DFT results

FePt [Pm-3m] / rSCAN (remark: not the ground state; doubtful: it includes the strain energy of another functional's geometry) / energy of formation -0.16 eV/atom; vs lab value: FePt (P4/mmm): formation enthalpy -45.9 kJ/mol (give or take 0.02)
delafossite CuInO2 [R-3m] / DFT-PBE / volume 14.2 Å³/atom; vs lab value: volume 13.60 Å³/atom (diffraction)
W4CoCu [#166] / EAM (force field) (remark: doubtful: it relaxed to a cell whose proportions differ from the given one's by over 8%) / volume 17.1 Å³/atom
NaScTi2O6 [P4/mmm] / DFT-PBE (remark: doubtful) / mean electron mass 0.58 m_e
ZrSnS4 [#10], +1% uniaxial strain parallel to [001] / PBE+D3(BJ) / energy relative to the unstrained cell 0.639 meV/atom / uniaxial stress, positive in tension 0.960 GPa
wurtzite MgTe [#186] / HSE06@PBE / calculated band gap 3.13 eV; vs lab value: band gap 3.49 eV (β, wurtzite, direct)
wurtzite AlN [P63mc] / AM05 / volume 10.5 Å³/atom; vs lab value: volume 10.43 Å³/atom (diffraction)
TlMnLaMoO6 [#216] / DFT-PBE / volume 12.8 Å³/atom
Nb2TiMoS8 [#8] / DFT-HSE06 / calculated band gap 0.00 eV
IrCo2Pt [I-4m2], -1% biaxial strain in the (100) plane / DFT-PBEsol / density of states within about 0.2 eV of the Fermi level 1.470 states/eV per atom / mean Fermi velocity 2.783 10⁵ m/s / spin polarisation near the Fermi level -5.31 % / largest spin moment on one atom 1.375 μB / energy relative to the unstrained cell 3.031 meV/atom / mean in-plane stress, positive in tension -3.920 GPa
WMo3S5Se3 [#6], +6.75% shear, axes [010] and [001] / PBE+D3(BJ) / mean distance to the nearest neighbour 2.428 Å / shortest distance from Mo to its first shell of neighbours 2.394 Å / longest distance from Mo to its first shell of neighbours 2.529 Å
TaNb2N3 [Amm2], +2% uniaxial strain along [100] / MACE-MPA-0 (machine-learned potential) / volume 11.0 Å³/atom
PtMg2 [#225] / PET-OMat-S (machine-learned potential) / shear modulus (Hill average) 19.63 GPa / Young's modulus (Hill average) 54.12 GPa / elastic constant C11 104.9 GPa / elastic constant C12 58.81 GPa / elastic constant C44 17.63 GPa
TiZr4O10 [#139] / MACE-MPA-0 (machine-learned potential) (remark: without LO-TO splitting) / top optical phonon 657 cm-1
2H-SiC [#186], wurtzite-type initial configuration / DFT-PBE / energy of formation -0.27 eV/atom; vs lab value: SiC (β, cubic, F-43m): formation enthalpy -65.3 kJ/mol (298 K)
Li4CuAsF3 [#191], +2.4% shear, axes [0001] and [11-20] / PET-MAD-S 1.6 (machine-learned potential) / energy relative to the unstrained cell 0.180 meV/atom / shear stress 0.191 GPa